DFT results

Within PET-OMAD-S (machine-learned potential), GaHfSc₂C [No. 123] (remark: without LO-TO splitting) is found to have a maximum zone-center phonon frequency (no LO-TO splitting) of 556 cm⁻¹.
Within DFT-LDA, Pb4SSeTe2 [Pm] (remark: without LO-TO splitting) is found to have a maximum zone-center phonon frequency (no LO-TO splitting) of 191 cm⁻¹.
Within GGA-PBEsol, Tl4SbBi3 [P-43m] (remark: without LO-TO splitting) is found to have a maximum zone-center phonon frequency (no LO-TO splitting) of 130 cm⁻¹.
Sn₃Si₁₁ [No. 119] was studied in PET-OMat-S (machine-learned potential) (remark: without LO-TO splitting), where its maximum zone-center phonon frequency (no LO-TO splitting) equals 467 cm⁻¹.
Within GGA-PBEsol, CdS [R3m] (remark: without LO-TO splitting) is found to have a maximum zone-center phonon frequency (no LO-TO splitting) of 296 cm⁻¹. As measured, CdS (F-43m) has a highest zone-centre phonon of 246 cm⁻¹ (film, 4.1 nm, 100 K, in situ resonant Raman).
Na2SbO3F [I4mm] was studied in r2SCAN meta-GGA (remark: without LO-TO splitting), where its maximum zone-center phonon frequency (no LO-TO splitting) equals 775 cm⁻¹.
Within PET-OMat-S (machine-learned potential), AuLa₃ [No. 123] (remark: without LO-TO splitting) is found to have a maximum zone-center phonon frequency (no LO-TO splitting) of 93 cm⁻¹.
Within r²SCAN+rVV10, Ge₂Bi₂Se₅ [No. 160] (remark: without LO-TO splitting) is found to have a maximum zone-center phonon frequency (no LO-TO splitting) of 211 cm⁻¹.
Within r²SCAN+D3(BJ), CdB₂O₄ (cadmium metaborate) [No. 66] (remark: without LO-TO splitting) is found to have a maximum zone-center phonon frequency (no LO-TO splitting) of 1243 cm⁻¹.
Within r2SCAN meta-GGA, La₄Ba₂SO₇ [No. 160] (+3% biaxial strain in the (0001) plane) (remark: without LO-TO splitting) is found to have a maximum zone-center phonon frequency (no LO-TO splitting) of 444 cm⁻¹.
AlP (aluminum phosphide) [No. 136] (+1.5% biaxial strain in the (100) plane) was studied in GGA-PBEsol (remark: without LO-TO splitting), where its maximum zone-center phonon frequency (no LO-TO splitting) equals 449 cm⁻¹.
Within PET-OMat-S (machine-learned potential), LaInSe2 [R3m] (remark: without LO-TO splitting) is found to have a maximum zone-center phonon frequency (no LO-TO splitting) of 146 cm⁻¹.
Within PET-OMat-S (machine-learned potential), HgCd5Se2Te4 [P3m1] (remark: without LO-TO splitting) is found to have a maximum zone-center phonon frequency (no LO-TO splitting) of 174 cm⁻¹.
ordered Mg₀.₄Zn₀.₆S₀.₆Se₀.₄ [No. 160] was studied in r2SCAN meta-GGA (remark: without LO-TO splitting), where its maximum zone-center phonon frequency (no LO-TO splitting) equals 400 cm⁻¹.
W₂TaTiSi₂ [No. 42] was studied in GGA-PBEsol (remark: without LO-TO splitting), where its maximum zone-center phonon frequency (no LO-TO splitting) equals 471 cm⁻¹.
BaSr3Hg4In4 [Pm] (on the lattice of BaSr3Zn4In4) was studied in GGA-PBEsol (remark: without LO-TO splitting), where its maximum zone-center phonon frequency (no LO-TO splitting) equals 164 cm⁻¹.
Within PET-OMat-S (machine-learned potential), SrAu4Sb [F-43m] (remark: without LO-TO splitting) is found to have a maximum zone-center phonon frequency (no LO-TO splitting) of 166 cm⁻¹.
Within r2SCAN meta-GGA, ordered Al₀.₅In₀.₅Se [No. 8] (remark: without LO-TO splitting) is found to have a maximum zone-center phonon frequency (no LO-TO splitting) of 344 cm⁻¹.
NiHfP [No. 187] (+1.2% biaxial strain in the (0001) plane) was studied in PET-OMAD-S (machine-learned potential) (remark: without LO-TO splitting), where its maximum zone-center phonon frequency (no LO-TO splitting) equals 421 cm⁻¹.
Within HSE06 hybrid DFT, In₄CuNi [No. 123] (on the lattice of NiAgIn4) (remark: without LO-TO splitting) is found to have a maximum zone-center phonon frequency (no LO-TO splitting) of 160 cm⁻¹.
Hg₄SnSe₂Te₃ [No. 160] was studied in r2SCAN meta-GGA (remark: without LO-TO splitting), where its maximum zone-center phonon frequency (no LO-TO splitting) equals 153 cm⁻¹.
VSiSb [P4/nmm] was studied in GGA-PBEsol (remark: without LO-TO splitting), where its maximum zone-center phonon frequency (no LO-TO splitting) equals 400 cm⁻¹.
YLa₃Sb₄ [No. 65] was studied in GGA-PBEsol (remark: without LO-TO splitting), where its maximum zone-center phonon frequency (no LO-TO splitting) equals 154 cm⁻¹.
Zr₂Te [No. 194] (on the lattice of Zr2Se) was studied in PET-OMat-S (machine-learned potential) (remark: without LO-TO splitting), where its maximum zone-center phonon frequency (no LO-TO splitting) equals 286 cm⁻¹.
Ta2MoN3 [R32] (+2% uniaxial strain along [0001], other dimensions held) was studied in r2SCAN meta-GGA (remark: without LO-TO splitting), where its maximum zone-center phonon frequency (no LO-TO splitting) equals 564 cm⁻¹.
Mg₄KAs₃ [No. 166] was studied in PBEsol+D3 (remark: without LO-TO splitting), where its maximum zone-center phonon frequency (no LO-TO splitting) equals 358 cm⁻¹.
Within GGA-PBEsol, Ru₂LaSi₂N [No. 139] (+3% uniaxial strain along [110]) (remark: without LO-TO splitting) is found to have a maximum zone-center phonon frequency (no LO-TO splitting) of 992 cm⁻¹.
ScInW2O8 [P-3m1] was studied in GGA-PBEsol (remark: without LO-TO splitting), where its maximum zone-center phonon frequency (no LO-TO splitting) equals 995 cm⁻¹.
PtSrTeO₆ [No. 149] (-1.5% biaxial strain in the (0001) plane) was studied in GGA-PBEsol (remark: without LO-TO splitting), where its maximum zone-center phonon frequency (no LO-TO splitting) equals 663 cm⁻¹.
Within r2SCAN meta-GGA, Al₆P₂As₃Sb [No. 25] (remark: without LO-TO splitting) is found to have a maximum zone-center phonon frequency (no LO-TO splitting) of 436 cm⁻¹.
Zn₃SnSe₃Te [No. 160] was studied in GGA-PBEsol (remark: without LO-TO splitting), where its maximum zone-center phonon frequency (no LO-TO splitting) equals 220 cm⁻¹.
Within r2SCAN meta-GGA, Ga₉NAs₈ [No. 157] (remark: without LO-TO splitting) is found to have a maximum zone-center phonon frequency (no LO-TO splitting) of 473 cm⁻¹.